GaAl2N3 (Cc) by HSE → calculated bandgap 4.56 eV [expt.: GaAl2N3 (alloy, P63mc): band gap = 4.87 eV (film, optical transmittance and reflectance)]
FeThF6 (I4/mmm) by HSE → calculated bandgap 3.84 eV
Zn4MnO5 (P3m1) by HSE → calculated bandgap 1.45 eV
Ag4Au2In3 (P-1) by r²SCAN → calculated bandgap 0.00 eV
NaCaFe2Si4O12 (P1) by HSE → calculated bandgap 1.41 eV
Mn2S3 (R-3) by HSE → calculated bandgap 0.00 eV
Ac2HgOsO8 (C2/m) by r²SCAN → calculated bandgap 1.20 eV
Cs2Mn3S4 (C222) by HSE → calculated bandgap 3.18 eV
Sr2NbMoO6 (Fm-3m) by r2SCAN+U → calculated bandgap 1.17 eV
Cu3AlS4 (I-42m) by HSE → calculated bandgap 0.00 eV
Ag3Br2Cl (P3m1) by HSE → calculated bandgap 2.41 eV
Cs2PaNpSe6 (Fm-3m) by r2SCAN+rVV10 → calculated bandgap 0.00 eV
CoFeO(PO4) (Pnma) by HSE → calculated bandgap 3.20 eV
Nb5Pd4Si4 (I4/m) by r²SCAN → calculated bandgap 0.00 eV
BaN2 (C2/c) by HSE → calculated bandgap 0.00 eV
FePd9Ag2 (P4/mmm) by HSE → calculated bandgap 0.00 eV
Am2Ru2O7 (Fd-3m) by HSE → calculated bandgap 0.49 eV
Pr3Si2O7Cl3 (P2_1) by r²SCAN (remark: 4f levels left out) → calculated bandgap 5.39 eV
Rb2GeBr2Cl4 (I4/mmm) by r2SCAN+rVV10 → calculated bandgap 1.66 eV
Cu3(SeO3)2Br2 (C2/m) by r2SCAN+rVV10 → calculated bandgap 0.89 eV
RbMoBr6 (C2/c) by HSE → calculated bandgap 1.06 eV
C2H6BaN8O4 (C2/c) by HSE → calculated bandgap 5.16 eV
La3YTe6 (P2_1/c) by r2SCAN+rVV10 → calculated bandgap 1.41 eV
K2AgNiBr6 (I4/m) by HSE → calculated bandgap 0.15 eV